Task: estimate the r²SCAN+D3 result for wolframite-type MgMoO4.
Answer: formation energy -2.50 eV atom⁻¹
Measurements on MgMoO4 (monoclinic, C2/m) find a formation enthalpy of -1400.4 kJ/mol (298 K).

Task: estimate the MS2 result for BaMnF4 (Cmc21).
Answer: formation energy -3.18 eV atom⁻¹

Task: estimate the r²SCAN+D3 result for orthorhombic perovskite SmFeO3.
Answer: formation energy -2.82 eV atom⁻¹
In experiments on it, the formation enthalpy is -1355 kJ/mol (298.15 K, solid-state electrochemical cells and DSC).

Q: What does MS2 give for UB4 (P4/mbm)?
A: The formation energy is -0.41 eV atom⁻¹.
When UB4 (P4/mbm) is measured, the formation enthalpy is -245.6 kJ/mol, or -0.50909 eV/atom (298 K).

Task: estimate the HSE06+D3 result for galenobismutite (PbBi2S4).
Answer: formation energy -0.49 eV atom⁻¹

Task: estimate the LDA result for Bi3O4Cl (C2/c).
Answer: formation energy -1.50 eV atom⁻¹

Q: What does PET-OMat (a learned potential that was trained on PBE), at its own relaxed structure and not DFT's give for cubic Laves phase ScCo2?
A: The formation energy is -0.35 eV atom⁻¹.
In experiments on ScCo2 (Fd-3m), the formation enthalpy is -97.49 kJ/mol, or -0.3368 eV/atom (powder, direct synthesis calorimetry).

Q: What does RPBE give for delta-Er2S3 (P21/m)?
A: The formation energy is -2.00 eV atom⁻¹.

Task: estimate the PBEsol result for TiBr2 (P-3m1) (remark: it relaxed far from the starting structure).
Answer: formation energy -1.09 eV atom⁻¹
Experiment gives it a formation enthalpy of -398 kJ/mol (CdI2 type).

Task: estimate the PBEsol result for rock-salt RbI (Fm-3m).
Answer: formation energy -1.48 eV atom⁻¹
Experiment gives it a formation enthalpy of -334 kJ/mol, or -1.73 eV/atom (cubic, 298 K).

Task: estimate the BLYP result for EuIrGe3 (I4mm).
Answer: formation energy -0.53 eV atom⁻¹

Q: What does HSE06 give for Sc5Si3 (P63/mcm)?
A: The formation energy is -0.82 eV atom⁻¹.
Measurements on it find a formation enthalpy of -719.1 kJ/mol, or -0.9316 eV/atom (solute-solvent drop calorimetry at 1473 K).

Q: What does HSE06 give for orthorhombic LaScO3?
A: The formation energy is -3.68 eV atom⁻¹.

Task: estimate the optB86b-vdW result for MnB4 (P21/c).
Answer: formation energy -0.31 eV atom⁻¹

Q: What does MS2 give for lacunar spinel GaMo4S8 (F-43m)?
A: The formation energy is -0.83 eV atom⁻¹.

Q: What does vdW-DF2 give for rock-salt LaN?
A: The formation energy is -1.47 eV atom⁻¹.
Measurements on LaN (Fm-3m) find a formation enthalpy of -299.2 kJ/mol (cubic, 298 K).

Q: What does r²SCANh give for EuZn2P2 (P-3m1)?
A: The formation energy is -0.88 eV atom⁻¹.

Task: estimate the r2SCAN result for Tl2Cu2SnS4 (Ibam).
Answer: formation energy -0.42 eV atom⁻¹

Task: estimate the LAK result for high-temperature Ru2Ge3.
Answer: formation energy -0.28 eV atom⁻¹

Q: What does PET-OMat (a learned potential that was trained on PBE), at its own relaxed structure and not DFT's give for C15 YFe2 (Fd-3m)?
A: The formation energy is -0.04 eV atom⁻¹.

Q: What does LDA give for Cu2ZnSnS4 (I-4)?
A: The formation energy is -0.51 eV atom⁻¹.
In experiments on it, the formation enthalpy is -467.6 kJ/mol.

Task: estimate the vdW-DF3-opt2 result for β-AgI.
Answer: formation energy -0.17 eV atom⁻¹
As measured, AgI (P63mc) has a formation enthalpy of -62 kJ/mol, or -0.321 eV/atom (hexagonal, 298 K).

Task: estimate the B3LYP result for HfMo2 (Fd-3m).
Answer: formation energy -0.17 eV atom⁻¹
Measurements on it find a formation enthalpy of -19.2 kJ/mol, or -0.06633 eV/atom (powder, high-temperature direct synthesis calorimetry).

Task: estimate the r2SCAN result for HgIn2S4 (Fd-3m).
Answer: formation energy -0.64 eV atom⁻¹